First-principles data

| Compound | Space group | Case | Method | Remark | Result | experiment |
|---|---|---|---|---|---|---|
| Ta6AlC4 | Cmcm | - | DFT-r2SCAN | - | bulk modulus K 255 GPa | - |
| Sm<sub>2</sub>TlTe | Cmcm | - | DFT-r2SCAN | without scattering by electrons; metallic, and in good metals electrons carry most of the heat; the lattice part leaves out scattering by electrons, so may be too high | κ<sub>lat</sub> along the a axis at room temperature from the phonon Boltzmann equation in r2SCAN 7.49 W/m·K; component of the lattice thermal conductivity tensor along b at room temperature (DFT-r2SCAN, BTE) 3.34 W/m·K; κ<sub>L</sub> along c at room temperature (r2SCAN-BTE) 7.13 W/m·K; mean κ<sub>lat</sub> at room temperature with no phonon–isotope scattering (r2SCAN phonon BTE) 6.12 W/m·K; maximum directional lattice thermal conductivity at room temperature from the Boltzmann transport equation with r2SCAN 7.49 W/m·K | - |
| CuMg<sub>2</sub>InSe<sub>4</sub> | Pmn2<sub>1</sub> | - | DFT-r2SCAN | - | bulk modulus K 54 GPa | - |
| Sr<sub>5</sub>P<sub>8</sub> | C2/m | - | DFT-r2SCAN | - | negative of the reaction energy with ice 1.33 eV per molecule; first-step mass uptake from ice 3.8 % | - |
| Ni<sub>2</sub>GaAl<sub>2</sub>(02-21) surface | P-3m1 | ISPIN = 1 | DFT-r2SCAN | - | work function 4.28 eV | - |
| Zr3In | Pm-3m | - | anisotropic Eliashberg theory in r2SCAN | - | T<sub>c</sub> (anisotropic Eliashberg, r2SCAN) 0.5 K | - |
| Sr<sub>2</sub>MgGe<sub>2</sub>O<sub>7</sub> melilite(111) surface | - | - | r2SCAN+rVV10 | - | surface energy σ 1.20 J/m² | - |
| MgHg<sub>2</sub>Te<sub>3</sub> | Cc | temperature: 300, mass of: Hg, mass: 112.4 | Boltzmann equation in r2SCAN+rVV10, with Hg's mass set to 112.4 | - | average lattice thermal conductivity at room temperature (BTE, r2SCAN) with the atomic mass of one element changed 0.58 W/m·K; lattice thermal conductivity along the most conductive direction at room temperature (BTE, r2SCAN, atomic mass of one element changed) 0.60 W/m·K; lowest directional κ<sub>L</sub> at room temperature (r2SCAN, phonon BTE, mass of one element altered) 0.55 W/m·K; κ<sub>lat</sub> anisotropy ratio (max/min) at room temperature from the r2SCAN phonon BTE with mass substitution on a single element 1.09; orientationally averaged lattice thermal conductivity κ<sub>l</sub> at room temperature with monoisotopic elements and mass substitution on one species (Peierls–Boltzmann equation, r2SCAN) 0.58 W/m·K; r²SCAN BTE mode-averaged phonon linewidth normalized by frequency at room temperature with mass substitution on one element 6.72 % | - |
| spinel MgIn<sub>2</sub>O<sub>4</sub> | Fd-3m | - | DFT-r2SCAN | - | D<sub>calc</sub> 5.90 g/cm3; energy relative to competing phases 39 meV atom⁻¹; cohesive energy 4.69 eV/atom | - |
| CsBrF<sub>6</sub>(10-10) surface | R-3 | - | r2SCAN+rVV10 | - | surface energy σ 0.19 J/m² | - |
| spinel ZnGa2O4 | Fd-3m | - | DFT-HSE06 | - | HSE06 lattice thermal conductivity in the a direction at room temperature from the phonon BTE 23.34 W/m·K; lattice thermal conductivity κ<sub>b</sub> at room temperature from HSE06 BTE calculations 23.34 W/m·K; phonon thermal conductivity along c at room temperature from Boltzmann transport calculations with the HSE06 hybrid functional 23.34 W/m·K; phonon mean free path at 50% cumulative lattice thermal conductivity at room temperature (BTE, HSE06) 182.0 nm; isotopically pure mean κ<sub>L</sub> at room temperature (HSE06, BTE) 23.70 W/m·K; relative contribution of four-phonon processes to the scattering of heat-carrying modes at room temperature, from the Boltzmann transport equation with HSE06 4.2 % | thermal conductivity = 22.1 W/(m K) (single crystal, 295 K, laser flash diffusivity), thermal conductivity = 22.1 W/(m K) (spinel, single crystal, 298 K) |
| wurtzite-stannite Cu<sub>2</sub>HgGeS<sub>4</sub> | - | - | DFT-HSE06 | - | theoretical E<sub>gap</sub> 1.23 eV | band gap = 1.6 eV (high-temperature orthorhombic) |
| Si<sub>2</sub>Se | Cmcm | - | DFT-r2SCAN | - | bulk modulus K 29 GPa | - |
| Mg<sub>2</sub>ZnO<sub>3</sub> | Immm | temperature: 300 | DFT-r2SCAN | - | 4ph scattering rate Γ<sub>4ph</sub> normalised by the total rate for heat-carrying modes at room temperature (BTE with r2SCAN force constants) 10.1 %; phonon mean free path at 50% cumulative lattice thermal conductivity at room temperature (BTE, r2SCAN) 192.9 nm | - |
| Cs<sub>2</sub>NdP<sub>5</sub>O<sub>15</sub> | Cc | - | DD-r2SCANH | 4f levels left out | difference between the lowest direct and fundamental band gaps (E<sub>dir</sub> − E<sub>g</sub>) in DD-r2SCANH 0.06 eV | - |
| Cu<sub>3</sub>PSe<sub>2</sub>S<sub>2</sub> | Pmn2<sub>1</sub> | - | DFT-r2SCAN | - | ion-clamped dielectric constant (r²SCAN) 10.15 | - |